DFT results

Compound; Symmetry; System; Theory; Remark; Result; expt.
Hf2Sn; I4/mmm; -; PET-OMAD-S (machine-learned potential); -; "elastic constant C11 126.0 GPa; elastic constant C12 140.1 GPa; elastic constant C13 78.05 GPa; elastic constant C33 176.5 GPa; elastic constant C44 88.39 GPa"; -
La2Ag3AuSi4; C222; -; r2SCAN+SOC; -; density of states within about 0.2 eV of the Fermi level 0.240 states/eV per atom; -
Cs5AuI4; I4/mmm; -; r2SCAN meta-GGA; without LO-TO splitting; highest zone-center phonon frequency 75 cm⁻¹; -
ordered In0.5GaAl0.5O3; R-3; -0.75% isotropic strain within the (0001) plane; DD-RSH-CAM; -; calculated smallest direct gap 6.429 eV; -
NbWS2Te2; P3m1; -; rev-vdW-DF2; without LO-TO splitting; highest zone-center phonon frequency 368 cm⁻¹; -
AlB2P2Sb; P3m1; -; DFT (PBEsol); -; elastic Debye temperature 563.7 K; -
WMoTiC3; P-6; -; r2SCAN+rVV10; -; calculated band gap 0.00 eV; -
antifluorite dipotassium telluride; -; -; PET-MAD-S 1.6 (machine-learned potential); -; volume 45.2 Å³ per atom; volume = 45.15 Å³/atom (diffraction)
MgSi2; R-3m; -; PET-OMAD-S (machine-learned potential); -; bulk modulus 68 GPa; -
Hf3Zn; Pm-3m; -; WC; -; volume 19.2 Å³ per atom; -
K2SrSiO4; I-42m; -; HSE06 hybrid DFT; -; formation energy -2.40 eV per atom; -
Sr3CuAg2As3; R32; -; r2SCAN meta-GGA; -; volume 24.4 Å³ per atom; -
ordered Ga0.25Al0.75N; P3m1; uniaxial [0001] strain of +1.5%; DFT (PBEsol); -; volume 10.8 Å³ per atom; -
Ta3VW4; P4/mmm; -; DFT (PBEsol); -; volume 16.0 Å³ per atom; -
epsilon1-tricopper germanide; -; +2% isotropic strain within the (010) plane; DFT-LDA; -; density of states within about 0.2 eV of the Fermi level 0.283 states/eV per atom; -
silicon monophosphide (SiP); P-3m1; biaxially strained by +2% in the (0001) plane, cell otherwise fixed; rev-vdW-DF2; -; calculated smallest direct gap 1.406 eV; unstrained SiP (Cmc21): band gap = 1.71 eV
ZnZrF6; R-3; -1.6% uniaxial strain along [0001]; r2SCAN meta-GGA; -; calculated band gap 6.78 eV; -
tetragonal perovskite monostrontium ruthenate; I4/mcm; uniaxial [001] strain of -1%; HSE06 hybrid DFT; -; volume 11.9 Å³ per atom; unstrained SrRuO3 (Pnma): volume = 12.08 Å³/atom (diffraction)
ZrNbTiN3; P6322; -; HISS; -; volume 10.9 Å³ per atom; -
CaSn4; I4/mmm; -; DFT (PBEsol); doubtful: the cell is unstable against strain in DFT; "elastic constant C11 31.24 GPa; elastic constant C12 51.62 GPa; elastic constant C13 39.57 GPa; elastic constant C33 79.09 GPa; elastic constant C44 -6.70 GPa"; -
yttrium selenide fluoride (YSeF); P63mc; in the BiSeF lattice; SCAN; -; calculated band gap 2.83 eV; -
wurtzite zinc telluride; -; -; PET-MAD-S 1.6 (machine-learned potential); -; volume 28.5 Å³ per atom; volume = 27.59 Å³/atom (diffraction)
MnNi7; Fm-3m; -2.25% biaxial strain in the (001) plane; TM; -; net magnetic moment 0.98 μB per atom; -
PbSi3CGe3; R3m; -; DFT (PBEsol); -; lowest optical phonon at the zone centre (negative if imaginary) 48.51 cm⁻¹; -
Hf4ZnGa; I422; -; DFT (PBEsol); -; "density of states within about 0.2 eV of the Fermi level 0.857 states/eV per atom; shear modulus (Hill average) 56.35 GPa; Young's modulus (Hill average) 146.4 GPa; elastic constant C11 198.4 GPa; elastic constant C12 73.78 GPa; elastic constant C13 98.43 GPa"; -
Li5Ni; P-62m; in the Li5Pd lattice; MACE-MPA-0 (machine-learned potential); -; lowest optical phonon at the zone centre (negative if imaginary) 115.9 cm⁻¹; -
LuTlSe2; R-3m; -; DFT (PBEsol); without LO-TO splitting; highest zone-center phonon frequency 165 cm⁻¹; -
L12 CrNi3; Pm-3m; -; r2SCAN meta-GGA; -; formation energy 0.02 eV per atom; -
ZnSbS3; C2/m; -; r2SCAN+rVV10+SOC; -; hole mass (harmonic mean over directions) 0.668 m_e; -
Sr3SSe2; P-3m1; -; DFT-LDA; -; calculated band gap 2.10 eV; -
RhSn2; I4/mcm; on the lattice of CoSn2; DFT (PBEsol); -; resistivity at 300 K 12.6 μΩ cm; -
Al4NP2Sb; P-4m2; -0.8% isotropic strain within the (110) plane; DFT (PBEsol); without LO-TO splitting; highest zone-center phonon frequency 474 cm⁻¹; -